First-principles data

Within r²SCAN, Ca₅MgLa₄ (space group P2/m, No. 10) is found to have a formation energy from the elements of 0.03 eV per atom.
Within r²SCAN, CaMg₂Bi₂ (space group P-3m1, No. 164) (at 1 GPa) is found to have an average volume per atom of 29.3 Å^3/atom. In experiments on CaMg2Bi2 (P-3m1) at ambient pressure, the volume is 29.57 Å³/atom (173 K, diffraction).
Li2CdSnTe3Se (space group Cm) was studied in r²SCAN, where its formation energy from the elements equals -0.73 eV per atom.
NbMoSSe₃ (space group P3m1, No. 156) was studied in rVV10, where its average volume per atom equals 21.4 Å^3/atom.
LaYSc2Au4Si4 (space group C2/m) was studied in r²SCAN, where its lowest optical phonon frequency at Γ (imaginary shown as negative) equals -104.5 cm^-1.
Within PBEsol+D3(BJ), Ga4AsSb3 (space group P-4m2) is found to have a calculated band-gap energy of 0.00 eV. Experiment gives GaAs0.25Sb0.75 (alloy, F-43m) a band gap of 0.68 eV (polycrystal, 300 K, optical).
Within r²SCAN, Pd₂InSn (space group P4/mmm, No. 123) is found to have a ρ_calc of 10.32 g/cm3, a mean nearest-neighbour distance of 2.844 angstrom, an a-axis lattice constant of 3.308 angstrom, a c of 6.562 angstrom and an average distance from the Sn site to its 8 nearest neighbors of 2.883 angstrom.
delafossite CuInO2 (space group R-3m) (+1.5% uniaxial strain along [11-20]) was studied in HISS, where its calculated lowest direct band-gap energy E_dir equals 3.659 eV, its E_strain equals 1.525 meV/atom and its uniaxial normal stress (compression negative) equals 2.391 GPa.
BaMg₂S₃ (space group Immm, No. 71) was studied in evGW@r2SCAN, where its calculated band-gap energy equals 3.85 eV.
Within DD-r2SCANH, Tl₂ZrCl₄IBr (space group Cm, No. 8) (+4.5% biaxial strain in the (001) plane, other dimensions held) is found to have a calculated band-gap energy of 4.67 eV.
Within r²SCAN, LiLa₂AuO₂Te₂ (space group P-4m2, No. 115) (+1.5% biaxial strain in the (001) plane) is found to have a calculated band-gap energy of 1.69 eV.
Within r²SCAN, Al₄NP₃ (space group P3m1, No. 156) (remark: without LO-TO splitting) is found to have a highest optical phonon frequency at Γ of 713 cm^-1.
Within GGA-PBEsol, VPt₂ (space group Cmcm, No. 63) (remark: without LO-TO splitting) is found to have a highest optical phonon frequency at Γ of 226 cm^-1.
Pb₂Nb₂O₇ (space group Cmc2₁, No. 36) was studied in BEEF-vdW, where its hole effective mass (harmonic mean over directions) equals 1.661 m_e.
Rh4Co (space group C2/m) was studied in PBEsol+SOC, where its DOS near EF (about ±0.4 eV) equals 1.340 states/eV per atom, its maximum atom-resolved spin moment equals 1.670 Bohr magnetons and its maximum on-site orbital magnetic moment (absolute value) equals 0.076 Bohr magnetons.
Sc₃Pt₂Al (space group Immm, No. 71) (-3% biaxial strain in the (001) plane) was studied in r²SCAN (remark: without LO-TO splitting), where its highest optical phonon frequency at Γ equals 407 cm^-1.